Computed values

With PET-OMat-S (machine-learned potential), we obtain for orthorhombic MgNiCu (Imma) a mean atomic volume of 13.7 Å³ per atom.

With r2SCAN, we obtain for orthorhombic Ta2O5 (Cmmm) (at 4.5 gigapascals) a mean atomic volume of 13.6 Å³ per atom. Experiment gives Ta2O5 (Pmmm) at ambient pressure a volume of 12.73 Å³/atom (diffraction).

With r²SCAN+rVV10, we obtain for trigonal Hf3Pt2SSe9 (P3m1) (under uniaxial strain of -0.5% in the [1-100] direction) a mean atomic volume of 23.6 Å³ per atom.

With MACE-MPA-0 (machine-learned potential), we obtain for cubic Mn3ZnC (Pm-3m) ((110) biaxial strain, ε = +1.2%) a mean atomic volume of 11.7 Å³ per atom.

Calculations on tetragonal ScMnRuSi2 (I-4m2) with r²SCAN+rVV10 yield a mean atomic volume of 15.2 Å³ per atom.

With r²SCAN-L, we obtain for tetragonal Hf2CuIn (P4/mmm) a mean atomic volume of 19.0 Å³ per atom.

Calculations on tetragonal NbFe4 (I4/mmm) with TM yield a mean atomic volume of 12.5 Å³ per atom.

With MACE-MPA-0 (machine-learned potential), we obtain for Cs3PS3 (R3m) (-0.75% uniaxial strain along [1-100]) a mean atomic volume of 35.8 Å³ per atom.

Calculations on cubic Zn6HfO8 (Fm-3m) with PBEsol yield a mean atomic volume of 10.7 Å³ per atom.

Calculations on tetragonal Ba2CoAgN (P4/mmm) with PBEsol yield a mean atomic volume of 22.8 Å³ per atom.

Calculations on YSeO3F (P21/m) with r²SCAN+D3(BJ)-ATM yield a mean atomic volume of 16.6 Å³ per atom.

Calculations on orthorhombic Cu2SnTe3 (Imm2) ((010) biaxial strain, ε = +2%) with r2SCAN yield a mean atomic volume of 29.5 Å³ per atom.

Calculations on monoclinic Ga4TeSeS2 (Cm) with SCAN+rVV10 yield a mean atomic volume of 24.9 Å³ per atom.

With PBEsol, we obtain for rhombohedral AuGaO2 (R-3m) (at 10 gigapascals) a mean atomic volume of 11.3 Å³ per atom.

Calculations on Ta5Ag (P2/m) with PET-OMat-S (machine-learned potential) yield a mean atomic volume of 18.1 Å³ per atom.

Calculations on tetragonal MnPtCoNi5 (P4/mmm) with SevenNet-0 (machine-learned potential) yield a mean atomic volume of 11.8 Å³ per atom.

Calculations on tetragonal W2SeO5 (I4/mmm) with HSE06 yield a mean atomic volume of 15.5 Å³ per atom.

Calculations on rhombohedral In5N3P2 (R-3m) with r2SCAN yield a mean atomic volume of 15.7 Å³ per atom.

With r2SCAN, we obtain for CsNaAg2Se2 (P-3m1) a mean atomic volume of 26.8 Å³ per atom.

With MACE-MPA-0 (machine-learned potential), we obtain for AgBiOTe (P4/nmm) a mean atomic volume of 21.9 Å³ per atom.

Calculations on rhombohedral Cd4ZnSeTe4 (R3m) with HSE06 yield a mean atomic volume of 32.7 Å³ per atom.

With HSE06, we obtain for hexagonal HfScB4 (P6/mmm) a mean atomic volume of 9.9 Å³ per atom.

Calculations on CaNiLiGa (R3m) with PET-OMat-S (machine-learned potential) yield a mean atomic volume of 19.0 Å³ per atom.

Calculations on monoclinic InAlPAs (Cc) with rev-vdW-DF2 yield a mean atomic volume of 24.8 Å³ per atom.